DFT results

crystal, space group, case, functional, remark, highest phonon wavenumber at q = 0 (without LO–TO splitting) [1/cm], measured
MoWGe2Si2, P4mm, -, PET-MAD-S 1.6 (machine-learned potential), without LO-TO splitting, 376, -
SnCdCu2O4, C2/m, -, MACE-MPA-0 (machine-learned potential), without LO-TO splitting, 586, -
omeiite (OsAs2), Pnnm, +1.5% biaxial strain in the (010) plane, GGA-PBEsol, without LO-TO splitting, 317, -
NiCoGeSi, Pmmm, -, MACE-MPA-0 (machine-learned potential), without LO-TO splitting, 260, -
HfSiO4, F-43m, -1.6% isotropic strain within the (001) plane, GGA-PBE, without LO-TO splitting, 1067, "unstrained HfSiO4 (I41/amd): highest zone-centre phonon 1022 cm⁻¹ (powder, Raman spectroscopy)"
ScGaO3, R32, -, SevenNet-0 (machine-learned potential), without LO-TO splitting, 631, -
SnWS4, P-6m2, -, PBE+D3(BJ), without LO-TO splitting, 402, -
PdRb2Cl4, P4/mmm, -, r²SCAN, without LO-TO splitting, 318, -